Computed values

## rhombohedral PbSiBiSb (space group R3m)
DFT (LDA) results
density of electronic states g(E) within roughly 0.2 eV on either side of the Fermi level: 0.335 states/eV per atom
average Fermi velocity: 9.775 10⁵ m/s
VRH shear modulus G: 14.91 GPa
VRH Young's modulus: 40.28 GPa
elastic stiffness c11: 74.51 GPa
elastic stiffness c12: 26.97 GPa

## rhombohedral HfGeSi2O8 (space group R3m)
DFT-PBE results
computed bandgap energy: 3.83 eV

## Ag2InGaTe4 (space group Aem2)
PET-OMat-S (machine-learned potential) results
bulk modulus: 36 GPa

## hexagonal WO2 (space group P63/mmc)
PBE+D3(BJ) results
m_h* (harmonic average over directions): 0.458 m0
VRH shear modulus G: 61.27 GPa
VRH Young's modulus: 154.9 GPa
elastic stiffness c11: 526.2 GPa
elastic stiffness c12: 174.2 GPa

## trigonal HfMo3N4 (space group P-3m1)
PET-MAD-S 1.6 (machine-learned potential) results
V/N: 10.5 A^3/atom

## orthorhombic Sr2ScFeO5 (space group Ima2)
PBE+U results
maximum spin magnetic moment on a single atom: 4.150 μB

## tetragonal Ru3Rh2Al5 (space group P4/mmm), (100) plane strained biaxially by -2%
DFT-PBE results
computed bandgap energy: 0.00 eV

## trigonal NbMoSSe3 (space group P3m1)
r²SCAN+rVV10 results
remark: doubtful: it includes the strain energy of another functional's geometry
formation energy per atom: -0.90 eV atom⁻¹

## Hf2Ta3NbC6 (space group Pm), -3% biaxial strain in the (001) plane
DFT-PBEsol results
density of electronic states g(E) within roughly 0.4 eV on either side of the Fermi level: 0.285 states/eV per atom
E_strain: 41.42 meV atom⁻¹
mean in-plane normal stress in the tension-positive convention: -20.00 GPa

## Na3AgH4O4 (space group Cm)
DFT-PBEsol results
remark: doubtful
m_h* (harmonic average over directions): 2.696 m0

## AlSi2Se6 (space group C222)
DFT-PBEsol results
density ρ: 3.177 g/cm3
mean nearest-neighbor separation: 2.295 Å
a: 6.746 Å
length of lattice vector b: 11.23 Å
lattice parameter c: 7.689 Å
⟨d_NN⟩ (Se site, 2-fold coordination): 2.327 Å

## trigonal ordered W0.5Mo0.5S1.5Te0.5 (space group P3m1), (0001) plane strained biaxially by -1.5%
PW91 results
computed min. direct gap: 0.933 eV

## monoclinic MgHfO3 (space group C2/m)
DFT-PBEsol results
effective mass of electrons: 1.55 m0

## L11 NiCu (space group R-3m), at 1.5 GPa
DFT-PBEsol results
average Fermi velocity: 3.535 10⁵ m/s
maximum spin magnetic moment on a single atom: 0.103 μB

## rhombohedral ordered W0.5Mo0.5S2 (space group R3m), (0001)-plane biaxial strain: +2.25%, cell clamped out of plane
PBE+D3(BJ) results
effective mass of electrons: 0.61 m0

## tetragonal BaCo2Bi2O (space group P4/mmm)
DFT-PBEsol results
density of electronic states g(E) within roughly 0.2 eV on either side of the Fermi level: 1.082 states/eV per atom
spin polarisation in the vicinity of the Fermi level: -27.76 %
maximum spin magnetic moment on a single atom: 1.378 μB

## B2 RuGa (space group Pm-3m)
DFT-PBEsol results
elastic stiffness c44: 125.2 GPa
polycrystalline Poisson's ratio ν (Hill average): 0.304
longitudinal wave velocity of the polycrystalline aggregate: 5.871 km/s
transverse elastic wave velocity in the polycrystal: 3.117 km/s
Debye temperature Θ_D from the average sound velocity: 436.9 K

## tetragonal ordered Sn0.1Si0.4Ge0.5 (space group I-4), -1% strain applied along the [100] axis
PET-OMat-S (machine-learned potential) results
E_strain: 0.727 meV atom⁻¹
longitudinal stress in uniaxial tension (+) or compression (−): -0.971 GPa

## K2P4S7 (space group C2/c)
MS2 results
remark: doubtful
m_h* (harmonic average over directions): 2.673 m0

## PbZnSnSe4 (space group I-4), -2% uniaxial strain along [001]
HSE06@PBE results
computed min. direct gap: 1.841 eV

## tetragonal Cd2HgSSe2 (space group I-4m2)
PBE0 results
computed bandgap energy: 1.58 eV

## rock-salt InN (space group Fm-3m)
WC results
remark: doubtful: the gap is so narrow that the bands may be crossed or inverted
computed bandgap energy: 0.03 eV
experimental value: InN (P63mc): band gap 0.68 eV (300 K, direct)

## trigonal FeCoNi (space group P3m1), +3% strain along [0001], no Poisson relaxation
DFT-r2SCAN results
magnetic moment: 1.76 μ_B/atom
experimental value: unstrained Fe0.3333Co0.3333Ni0.3333 (alloy, Fm-3m): saturation moment per atom 1.7 μB (5 K, SQUID magnetometry)

## orthorhombic Pb2SbVO6 (space group Pmm2)
LAK results
magnetic moment: 0.10 μ_B/atom